Calculated properties

[DFT (PBEsol)] Cd3SnS2Se2 (Cmmm, No. 65), on the lattice of Pb3SnS2Se2 (remark: without LO-TO splitting): highest-frequency Γ mode without LO–TO splitting = 146 cm⁻¹
[DFT (PBEsol)] ordered Mg0.6Zn0.4O (Immm, No. 71), at 4 GPa (remark: without LO-TO splitting): highest-frequency Γ mode without LO–TO splitting = 596 cm⁻¹
[DFT (PBEsol)] antiperovskite Sc3InN (Pm-3m, No. 221), -1% uniaxial strain along [111] (remark: without LO-TO splitting): highest-frequency Γ mode without LO–TO splitting = 495 cm⁻¹
[GFN1-xTB (tight binding)] Pb3HgTe4 (Cmmm, No. 65) (remark: without LO-TO splitting): highest-frequency Γ mode without LO–TO splitting = 161 cm⁻¹
[EAM (force field)] Ti3Cu4 (I4/mmm), -2% biaxial strain in the (001) plane (remark: doubtful: it relaxed to a cell whose proportions differ from the given one's by over 8%; without LO-TO splitting): highest-frequency Γ mode without LO–TO splitting = 279 cm⁻¹
[DFT (r2SCAN)] Hf2ZrIr6Pt3 (C2/m, No. 12), -0.75% biaxial strain in the (001) plane (remark: without LO-TO splitting): highest-frequency Γ mode without LO–TO splitting = 219 cm⁻¹
[DFT (r2SCAN)] SrBe2P2 (I4/mmm, No. 139) (remark: without LO-TO splitting): highest-frequency Γ mode without LO–TO splitting = 587 cm⁻¹
[hybrid DFT (HSE06)] Y3Fe2Zn (P4/mmm, No. 123) (remark: doubtful; without LO-TO splitting): highest-frequency Γ mode without LO–TO splitting = 179 cm⁻¹
[DFT (PBEsol)] Sc2Ru3In (Cmmm, No. 65) (remark: without LO-TO splitting): highest-frequency Γ mode without LO–TO splitting = 255 cm⁻¹
[DFT (PBEsol)] In4HfO8 (C2/m) (remark: without LO-TO splitting): highest-frequency Γ mode without LO–TO splitting = 721 cm⁻¹
[PET-OMAD-S (machine-learned potential)] Si5Sn (P3m1, No. 156) (remark: without LO-TO splitting): highest-frequency Γ mode without LO–TO splitting = 474 cm⁻¹
[GFN1-xTB (tight binding)] In2PAs (R3m), +3% biaxial strain in the (0001) plane, other dimensions held (remark: without LO-TO splitting): highest-frequency Γ mode without LO–TO splitting = 316 cm⁻¹
[DFT (r2SCAN)] Hg3S2Se (R3m, No. 160) (remark: without LO-TO splitting): highest-frequency Γ mode without LO–TO splitting = 274 cm⁻¹
[HISS] HfTiSi (P4/nmm), +2.4% uniaxial strain along [110], other dimensions held (remark: without LO-TO splitting): highest-frequency Γ mode without LO–TO splitting = 367 cm⁻¹
[rVV10] PF3 (Ama2) (remark: without LO-TO splitting): highest-frequency Γ mode without LO–TO splitting = 775 cm⁻¹
[PET-OMAD-S (machine-learned potential)] YSi2TaO8 (I-4m2, No. 119) (remark: without LO-TO splitting): highest-frequency Γ mode without LO–TO splitting = 1042 cm⁻¹
[DFT (PBEsol)] TaNb2Mo2Rh (I4mm, No. 107), at 12 GPa (remark: without LO-TO splitting): highest-frequency Γ mode without LO–TO splitting = 275 cm⁻¹
[MACE-MPA-0 (machine-learned potential)] hexagonal Mn3Ge (remark: without LO-TO splitting): highest-frequency Γ mode without LO–TO splitting = 223 cm⁻¹
[GFN1-xTB (tight binding)] In5NP2As2 (R3m), -2.4% biaxial strain in the (0001) plane (remark: without LO-TO splitting): highest-frequency Γ mode without LO–TO splitting = 446 cm⁻¹
[HISS] Zn3WN4 (I-42m, No. 121) (remark: without LO-TO splitting): highest-frequency Γ mode without LO–TO splitting = 950 cm⁻¹
[DFT (r2SCAN)] Ti5Fe (P4/mmm) (remark: without LO-TO splitting): highest-frequency Γ mode without LO–TO splitting = 319 cm⁻¹
[r²SCAN+D3(BJ)] ZrSe2Br2 (C2/m), -2.4% biaxial strain in the (001) plane (remark: without LO-TO splitting): highest-frequency Γ mode without LO–TO splitting = 326 cm⁻¹
[DFT (r2SCAN)] Na2CaGeCl6 (R3, No. 146) (remark: without LO-TO splitting): highest-frequency Γ mode without LO–TO splitting = 241 cm⁻¹
[DFT (PBEsol)] ZrGeO4 (zirconium germanate) (Cmmm, No. 65) (remark: without LO-TO splitting): highest-frequency Γ mode without LO–TO splitting = 781 cm⁻¹ [experiment: ZrGeO4 (I41/a): highest zone-centre phonon = 802 cm⁻¹ (powder, Raman spectroscopy)]
[DFT (PBEsol)] PbHgTeSe (Cm) (remark: without LO-TO splitting): highest-frequency Γ mode without LO–TO splitting = 167 cm⁻¹
[SG4] AlB2-type VB2 (P6/mmm) (remark: without LO-TO splitting): highest-frequency Γ mode without LO–TO splitting = 943 cm⁻¹
[DFT (r2SCAN)] YInGa2N4 (I-4, No. 82) (remark: without LO-TO splitting): highest-frequency Γ mode without LO–TO splitting = 637 cm⁻¹
[DFT (PBEsol)] RuZn2Ge (P63/mmc, No. 194) (remark: without LO-TO splitting): highest-frequency Γ mode without LO–TO splitting = 305 cm⁻¹
[DFT (r2SCAN)] CuNi2Al3 (P4/mmm, No. 123) (remark: without LO-TO splitting): highest-frequency Γ mode without LO–TO splitting = 369 cm⁻¹
[HSE12] Ti2Sn (P63/mmc, No. 194), +3% biaxial strain in the (0001) plane (remark: without LO-TO splitting): highest-frequency Γ mode without LO–TO splitting = 308 cm⁻¹
[WC] CsNaOsO4 (I-4, No. 82) (remark: without LO-TO splitting): highest-frequency Γ mode without LO–TO splitting = 885 cm⁻¹
[DFT (PBEsol)] AgCu5 (R32, No. 155) (remark: without LO-TO splitting): highest-frequency Γ mode without LO–TO splitting = 246 cm⁻¹